DFT results

Task: estimate the r²SCAN result for Al2GeO4 (space group Ama2).
Answer: formation energy from the elements -2.62 eV atom⁻¹

Task: estimate the r²SCAN result for a (11-20) slab of Pd20Te7 (palladium telluride) (space group R-3).
Answer: surface energy σ 0.78 J/m²

Task: estimate the r²SCAN result for Ca2GaSi3 (calcium gallium silicide) (space group Imm2).
Answer: formation energy from the elements -0.46 eV atom⁻¹

Task: estimate the r²SCAN result for Ta7Nb3C5P6 (space group P2/m).
Answer: net spin moment 0.00 μB per atom

Task: estimate the r²SCAN result for Mg32TeSe25S6 (space group R3m).
Answer: theoretical density 3.96 g/cm³, energy above the convex hull of competing phases 24 meV/atom and cohesive energy 3.63 eV atom⁻¹

Task: estimate the a search for hops corrected in HSE06 (with a learned potential, which alone relaxed some or all structures) result for alpha-PbO2-type GeO2 (space group Pbcn) (ion: H, by: interstitial, directions: 3).
Answer: Em (H_i, 3D, HSE06) 1.6 eV

Q: What does r²SCAN give for the (110) surface of Pt2CuB (space group Cmcm)?
A: The surface energy σ is 1.49 J/m².

Q: What does r2SCAN+rVV10 give for Ta2Sb (tantalum antimonide) (space group P4/nmm)?
A: The theoretical density is 12.78 g/cm³, the energy above the convex hull of competing phases is 81 meV/atom, the cohesive energy is 6.61 eV atom⁻¹ and the DOS(EF) is 0.40 per eV per atom.

Q: What does r²SCAN give for PtHfO4 (platinum hafnium oxide) (space group Cmmm)?
A: The theoretical density is 10.30 g/cm³, the energy above the convex hull of competing phases is 54 meV/atom and the cohesive energy is 6.06 eV atom⁻¹.

Task: estimate the r2SCAN+rVV10 result for the (20-1) surface of (SF6)(F2) (space group C2/m).
Answer: surface energy σ 0.10 J/m²

Q: What does r2SCAN+rVV10 give for Cs10LiBiCu4Nb4Te20 (space group C2)?
A: The formation energy from the elements is -0.80 eV atom⁻¹.

Q: What does r2SCAN+rVV10 give for Ba3In2O5Cl2 (space group I4/mmm)?
A: The volume per atom is 18.6 Å3/atom.
As measured, it has a volume of 18.64 Å³/atom (diffraction).

Q: What does r2SCAN+rVV10 give for CaMg2Zn12GeF32 (space group C2)?
A: The net spin moment is 0.00 μB per atom.

Q: What does r²SCAN give for Ta2S3 (space group P-62m)?
A: The volume per atom is 17.8 Å3/atom.

Q: What does r²SCAN give for Cu3Al (space group Pmmn)?
A: The formation energy from the elements is -0.20 eV atom⁻¹.
In experiments on Cu3Al (phase not stated), the formation enthalpy is -16.8 kcal/mol (298 K).

Task: estimate the r2SCAN+rVV10 result for Na17Li3H2(CH3)2(CN2)8 (space group P1).
Answer: hole polaron level depth (ε_pol − E_VBM) 3.04 eV and EST (hole) 1.59 eV

Q: What does r2SCAN+rVV10 give for Tl2ThTe3 (thallium thorium telluride) (space group P6_3/mcm)?
A: The volume per atom is 37.1 Å3/atom.

Q: What does HSE give for Li4UO5 (lithium uranium oxide) (space group I4/m)?
A: The calculated VBM–CBM gap is 4.03 eV.

Task: estimate the r²SCAN result for Al8CO4N4 (space group P3).
Answer: formation energy from the elements -2.07 eV atom⁻¹

Task: estimate the r²SCAN result for Pd4Al3Ge (palladium aluminum germanide) (space group Im-3m).
Answer: bulk modulus B0 165 GPa

Task: estimate the r²SCAN result for Zr16AsO31 (space group P1) (remark: the magnetic order is undecided).
Answer: highest magnetic moment on any atom 0.30 μ_B, spontaneous magnetization 0.02 T and lowest energy among non-FM spin configurations, referenced to FM 0.0 meV per magnetic atom

Task: estimate the r²SCAN result for HfNiGe (hafnium nickel germanide) (space group F-43m).
Answer: volume per atom 16.4 Å3/atom

Q: What does HSE give for Na2TeO4 (sodium tellurate(VI)) (space group Pbcn)?
A: The calculated Eg (direct) is 3.89 eV and the calculated Eg^SOC is 3.90 eV.

Q: What does r2SCAN+rVV10 give for KIr2Sb2 (potassium iridium antimonide) (space group I4/mmm)?
A: The theoretical density is 8.97 g/cm³, the cohesive energy is 4.66 eV atom⁻¹ and the DOS(EF) is 0.33 per eV per atom.